DFT results

When Hf2PtAu (No. 65) is calculated with HISS, the calculated band gap is 0.00 eV.
When SiGeO4 (No. 15) is calculated with DFT-LDA (remark: doubtful: it includes the strain energy of another functional's geometry), the energy of mixing from SiO2 and GeO2 in the C2/c structure is 16.74 meV/atom.
We ran DFT (PBEsol) on CaBiAlO4 (No. 12) and found that its volume is 15.5 Å³ per atom.
When V4N2PAs (No. 187) is calculated with DFT (PBEsol), the formation energy is -0.97 eV per atom.
When hexagonal gallium monophosphide (-2.25% isotropic strain within the (11-20) plane) is calculated with GW (G₀W₀@HSE06), the calculated band gap is 1.95 eV. Experiment gives GaP (P63mc) a band gap of 2.19 eV (nanostructure, film, 10 K, photoluminescence excitation).
We ran PBEsol+DMFT on MoIr4Al5 (No. 123) and found that its largest lasting moment of a d shell in the paramagnet is 0.466 μB, its largest instantaneous moment of a d shell is 1.800 μB and its mass enhancement of the quasiparticles is 1.298.
We ran HSE06 hybrid DFT on W5Au (Cmmm) and found that its volume is 16.0 Å³ per atom.
When Ba2TlNbO6 (No. 225) is calculated with DFT (PBEsol), the shear modulus (Hill average) is 62.60 GPa, the Young's modulus (Hill average) is 163.7 GPa, the elastic constant C11 is 234.5 GPa, the elastic constant C12 is 94.92 GPa and the elastic constant C44 is 58.23 GPa.
When K3Sc3Te5Se (No. 8) is calculated with TM, the volume is 30.7 Å³ per atom.
When KCa2InBr6 (No. 146) (with the lattice vectors of KSr2InBr6) is calculated with DFT (PBEsol), the calculated smallest direct gap is 3.633 eV.
We ran HSE06+D3(BJ) on ZrS2 (P63mc) and found that its calculated smallest direct gap is 2.430 eV.
We ran HSE06 hybrid DFT on Ti4C2PSe (No. 187) (remark: doubtful: it includes the strain energy of another functional's geometry) and found that its formation energy is -1.19 eV per atom.
We ran TM on Hf6N2O (P-31m) (at 7.5 GPa) and found that its volume is 14.5 Å³ per atom.
When AlIn4P4Sb (P1) is calculated with HSE06 hybrid DFT, the mean distance from Al to its 4 nearest neighbours is 2.450 Å.
We ran r2SCAN meta-GGA on TiPtCuIn (No. 216) (with the lattice vectors of TiNiCuIn) and found that its density of states within about 0.2 eV of the Fermi level is 0.352 states/eV per atom and its mean Fermi velocity is 3.047 10⁵ m/s.
We ran DFT (PBEsol) on LiYNiSi (No. 216) and found that its elastic constant C44 is 44.68 GPa, its Poisson's ratio (Hill average) is 0.292, its longitudinal speed of sound in a polycrystal is 5.758 km/s, its transverse speed of sound in a polycrystal is 3.123 km/s and its elastic Debye temperature is 424.2 K.